Calculated properties

When MgZnSeTe (Pmm2) ((001)-plane biaxial strain: +0.5%) is calculated with GGA-PBEsol, the direction-averaged hole mass mh (harmonic mean) is 0.309 m_e, the energy relative to the unstrained structure is 0.186 meV per atom and the average in-plane normal stress (+ tensile, − compressive) is 0.264 GPa.
When In₆TeSSe₄ (Cm) ((001)-plane biaxial strain: -3.6%) is calculated with HSE06@PBE, the calculated direct band gap is 1.895 eV.
When WVSe₄ (P2₁/c) (ISPIN = 1) is calculated with RPBE, the density of electronic states g(E) within roughly 0.4 eV on either side of the Fermi level is 0.727 states/eV per atom.
When Ga₅PAs₄ (R3m) (biaxially strained by +1.5% in the (0001) plane, cell otherwise fixed) is calculated with PBE+D3(BJ), the direction-averaged hole mass mh (harmonic mean) is 0.085 m_e.
We ran r²SCAN on a two-dimensional structure of WMoSe₄ and found that its E_vac − E_VBM is 5.3 eV.
We ran GGA-PBEsol on a two-dimensional structure of BiSbS₃ (remark: doubtful) and found that its E_vac − E_VBM is 6.1 eV.
We ran GGA-PBE on LaBiFe₂O₆ (R3) (remark: doubtful) and found that its me* is 3.39 m_e.
When AgCu₃OS (R3m) is calculated with PBE+U+D3 (remark: without LO-TO splitting), the highest-frequency Γ mode without LO–TO splitting is 579 1/cm.
We ran GGA-PBE on hcp Ag (P6₃/mmc) and found that its lowest zone-centre optic mode frequency (negative when imaginary) is 63.24 1/cm.
In experiments on unstrained CuCl (F-43m), the volume is 19.90 Å³/atom (diffraction). We ran GGA-PBE on zincblende CuCl (F4̄3m) (+3% [110] uniaxial strain) and found that its average volume per atom is 20 Å3/atom.
We ran GGA-PBE on HfZrC₂ (R3̄m) ((0001)-plane biaxial strain: +2%) and found that its cell length a is 3.375 Å, its unit-cell edge length c is 32.08 Å, its theoretical density is 9.246 g/cm^3, its ⟨dNN⟩ is 2.360 Å, its minimum first-shell distance around Zr is 2.370 Å and its distance from Zr to its farthest first-shell neighbor is 2.374 Å.
We ran DFT-LDA on WSiC₂ (Pm) and found that its average distance from the W site to its 4 nearest neighbors is 2.042 Å.
We ran r²SCAN on Li2CdSnS4 (Pmn21) (+1.2% biaxial strain in the (001) plane) (remark: without LO-TO splitting) and found that its highest-frequency Γ mode without LO–TO splitting is 387 1/cm.
When ScVMo₂ (P2/m) is calculated with r²SCAN, the lowest zone-centre optic mode frequency (negative when imaginary) is 114.2 1/cm.
When Cs₂AgTiF₆ (Fm3̄m) (at a pressure of 3 GPa) is calculated with GGA-PBEsol, the average volume per atom is 16 Å3/atom.
We ran Stillinger-Weber (force field) on Zn2SSe (P-4m2) and found that its average volume per atom is 21 Å3/atom.
In experiments on CuAlO2 (P63/mmc), a = 2.863, c = 11.314 Å. In experiments on CuAlO2 (delafossite, R-3m), the density is 5.06 g/cm³. We ran GGA-PBEsol on 2H delafossite CuAlO₂ and found that its theoretical density is 5.136 g/cm^3, its ⟨dNN⟩ is 1.867 Å, its cell length a is 2.848 Å, its unit-cell edge length c is 11.28 Å and its average distance from the Al site to its 6 nearest neighbors is 1.907 Å.
When CdHgZn2S4 (P3m1) (+2% biaxial strain in the (10-10) plane) is calculated with GW (G0W0@PBE), the calculated direct band gap is 1.269 eV.
When Ni₂GeSi (P4/mmm) is calculated with MACE-MPA-0 (machine-learned potential) (remark: without LO-TO splitting), the highest-frequency Γ mode without LO–TO splitting is 319 1/cm.
Experimentally, unstrained AlSb (sphalerite, F-43m) has a band gap of 1.6 eV (298 K). We ran GW (G0W0@PBE) on zincblende AlSb ((001)-plane biaxial strain: -0.8%) and found that its calculated energy gap is 1.7 eV.
When 1T-HfSe2 (P-3m1) (+3% biaxial strain in the (0001) plane, other dimensions held) is calculated with CHGNet 0.3.0+D3(BJ) (machine-learned potential), the lowest zone-centre optic mode frequency (negative when imaginary) is 78.43 1/cm.
When ScTaO4 (P-4m2) is calculated with GGA-PBEsol, the average volume per atom is 10 Å3/atom.
When 1T-TiSe₂ (at a pressure of 3 GPa) is calculated with rev-vdW-DF2, the density of electronic states g(E) within roughly 0.2 eV on either side of the Fermi level is 0.337 states/eV per atom and the mean carrier speed at the Fermi energy is 4.205 10⁵ m/s.
As measured, GaN (F-43m) has a band gap of 3.3 eV (cubic). When zincblende GaN (F4̄3m) is calculated with GW (G0W0@PBE), the calculated direct band gap is 2.729 eV.